Computed values

rhombohedral LiSbO3 (lithium antimonate) (space group No. 161); HSE; theoretical minimum direct band gap 3.89 eV
tetragonal MoTiZnO6 (space group No. 113), (001) face; r²SCAN; surface formation energy 0.5 J/m^2
monoclinic In5Ni3Zn2Li5O15 (space group No. 8); r²SCAN; mean atomic volume 11 Å³ per atom
tetragonal SnPd3Mg6 (space group No. 123); r²SCAN; mass per unit volume 5.26 g/cm³; energy relative to competing phases 51 meV per atom; cohesive energy of the solid 3.05 eV atom⁻¹; electronic DOS g(E_F) 0.33 per eV per atom
LiCu3Ge2O6 (space group C2/m), temperature: 300; Boltzmann equation in r²SCAN; lattice thermal conductivity (κ_xx + κ_yy + κ_zz)/3 at 300 K (r2SCAN, BTE) 21.59 W/m-K; κ_lat along the lowest-conductivity axis (T = 300 K, r²SCAN) 13.55 W/m-K; lattice thermal conductivity anisotropy κ_max/κ_min at 300 K (r2SCAN) 2.8; mean fractional phonon linewidth ⟨Γ/ω⟩ at T = 300 K from r²SCAN 1.5 %; wave-like tunneling fraction of the lattice thermal conductivity at 300 K from the Boltzmann transport equation with r2SCAN 1.00 %
orthorhombic Al2Mo3Si4 (space group No. 21); r²SCAN; net spin moment 0.0 μB/atom
monoclinic Ti2HfSc5N8 (space group No. 10); r²SCAN; lowest of the three principal plasma energies 3.13 eV; plasma frequency anisotropy ω_p,mid/ω_p,max along the principal axes 0.99; flat-surface solar absorptance 50 %; visible light transmission (VLT) at 200 nm film thickness 15 %; localized surface plasmon resonance quality factor −ε_1/ε_2 at 555 nm 0.00; reflectivity R(λ = 555 nm) 6 %
monoclinic Sr4Sb2Se (space group No. 9); r²SCAN+rVV10; net spin moment 0.0 μB/atom
orthorhombic AgSi2P3 (space group No. 44); r²SCAN+rVV10; mean atomic volume 19 Å³ per atom
tetragonal In4S5 (space group No. 87); r²SCAN; mass per unit volume 5.11 g/cm³; energy relative to competing phases 92 meV per atom; cohesive energy of the solid 3.36 eV atom⁻¹; electronic DOS g(E_F) 0.20 per eV per atom
tetragonal AlGaHgGeAs4 (space group No. 82), wavelength: 940, thickness: 600, diameter: 5, bias: 1.2, gap: G0W0, bands: hse06; AMSET (on HSE06's bands); electron mobility (μ_e) in the PD 4461.6 cm² V⁻¹ s⁻¹; photodiode hole mobility μ_h 221.5 cm² V⁻¹ s⁻¹
rhombohedral Cd3HgSe8 (space group No. 148), temperature: 300; r²SCAN+rVV10; LTC in the direction of easiest heat flow at 300 K from the phonon Boltzmann equation at the r2SCAN level 0.88 W/m-K; average LTC at 300 K excluding isotope scattering, from r2SCAN Boltzmann transport calculations 0.83 W/m-K; four-phonon (4ph) share of scattering among the phonons responsible for heat transport at 300 K from the Peierls–Boltzmann equation in r2SCAN 17.4 %; mean free path above which phonons carry half of the heat at 300 K (Boltzmann transport, r²SCAN) 4.1 nm; phononic thermal conductivity κ_ph parallel to the crystallographic a axis at 300 K from the BTE at the r2SCAN level 0.80 W/m-K; lattice thermal conductivity along the b axis at 300 K (BTE, r2SCAN) 0.80 W/m-K
triclinic TaTi2Cu4LaO12 (space group No. 2); r²SCAN+U; mass per unit volume 6.71 g/cm³
cubic Co4Fe3Si (space group No. 229); r²SCAN; theoretical electronic band gap 0.0 eV
ullmannite-type IrSbSe (space group P213), (100) surface; r²SCAN; surface formation energy 1.2 J/m^2
rhombohedral Be2SiO4 (beryllium silicate) (space group No. 148), temperature: 300; GGA-PBEsol; κ_L in the highest-conductivity direction (BTE, PBEsol, 300 K) 71.74 W/m-K; PBEsol-BTE mean phonon thermal conductivity at 300 K neglecting phonon-isotope scattering 54.47 W/m-K; proportion of heat-carrying phonon scattering caused by 4-phonon interactions at 300 K (Peierls-Boltzmann equation, DFT-PBEsol) 3.2 %; MFP above which phonons contribute half of κ_L at 300 K from the Boltzmann transport equation with PBEsol 162.4 nm; a-axis lattice thermal conductivity at 300 K (BTE, PBEsol) 45.20 W/m-K; PBEsol phonon thermal conductivity in the b direction at 300 K from Boltzmann transport theory 45.20 W/m-K
monoclinic NbSe2I2 (space group No. 12); HSE; theoretical minimum direct band gap 1.91 eV
Ca3Mg2O2N2 (space group R-3m); fully quasi-harmonic phonons in HSE06 (with r²SCAN's k-mesh correction); HSE06 fully quasi-harmonic mean linear CTE at 300 K 12.8 ppm/°C
triclinic Mo3LaPb2O12 (space group No. 2); r²SCAN+U; modulus of rigidity 21 GPa; Young's modulus 58 GPa
ScHfAs2 (space group P4/mmm), spin-orbit: if heavy; Ziman's formula (on r²SCAN's electron-phonon coupling, with PBEsol's spin-orbit correction); temperature coefficient of the phonon-limited resistivity at 300 K (r2SCAN, with any spin-orbit correction) 0.358 % per K
tetragonal Ni5CoFe2 (space group No. 139), (112) face; r²SCAN; surface formation energy 2.6 J/m^2
monoclinic V4BaO9 (space group No. 13); r²SCAN+U (remark: without scattering by spins); BTE-calculated LTC along the a axis at 300 K using r2SCAN+U 2.28 W/m-K; b-axis κ_L at 300 K from the phonon BTE with r2SCAN+U 4.46 W/m-K; κ_ph ∥ c (300 K, BTE, r2SCAN with Hubbard U) 4.40 W/m-K; largest principal value of the r2SCAN+U BTE lattice thermal conductivity tensor at 300 K 4.46 W/m-K; average lattice thermal conductivity of the isotopically pure crystal at 300 K (BTE, r2SCAN+U) 3.59 W/m-K
rhombohedral SrTiO3 (strontium titanate) (space group No. 167); HSEsol; theoretical electronic band gap 3.4 eV [measured: SrTiO3 (perovskite, Pm-3m): band gap = 3.27 eV]
cubic CuTe (copper monotelluride) (space group No. 225); r²SCAN+rVV10; E_form 0.0 eV atom⁻¹ [measured: CuTe (Pmmn): formation enthalpy = -23.6 kJ/mol, or -0.1223 eV/atom (powder, 298 K, emf)]
orthorhombic RbSbTeO6 (space group No. 74); r²SCAN; bulk modulus 127 GPa
trigonal Ga2Zn2CaGe2 (space group No. 164); GGA-PBEsol; mass per unit volume 5.40 g/cm³; energy relative to competing phases 57 meV per atom; electronic DOS g(E_F) 0.12 per eV per atom
Mg2PtH (space group I4/mcm); r²SCAN; E_form -0.5 eV atom⁻¹
half-Heusler LuNiBi (space group F-43m); HSE06 with spin-orbit coupling; bandgap calculated using HSE06 with SOC 0.08 eV; signed inversion gap at the HSE06 level (positive if normal, negative if inverted) 0.67 eV
cubic aluminum antimonide; phonons at Γ and the response to a field (r²SCAN+rVV10); static dielectric constant used in AMSET 11.4; effective energy of the polar optical phonons 42 meV
monoclinic In2TlKTeSe3 (space group No. 5), temperature: 600, bands: hse06, carriers: electrons, doping: 19; AMSET without the carriers' screening of phonons (r²SCAN's bands fitted to HSE06's, with spin-orbit coupling); AMSET electron drift mobility at T = 600 K 11 cm² V⁻¹ s⁻¹; μ_e (AMSET, 600 K, second-best axis) 8 cm² V⁻¹ s⁻¹; POP share of the total electron scattering rate at 600 K (pure crystal) 97 %; polar optical phonon scattering rate of electrons in the pure crystal at 600 K 339.3 per ps; electron drift mobility μ computed using AMSET at a carrier density of 10¹⁹ cm⁻³ and 600 K 11 cm² V⁻¹ s⁻¹; electrical conductivity at an electron concentration of 10¹⁹ cm⁻³ and 600 K (AMSET) 18 S/cm
Na3BSe3 (space group P21/c), (102) surface; r²SCAN; surface formation energy 0.3 J/m^2
cubic BiMg3N (space group No. 221), temperature: 600, bands: hse06, carriers: holes, doping: 19; strained cells' levels (r²SCAN, without spin-orbit coupling); hole deformation potential Ξ_h 2.0 eV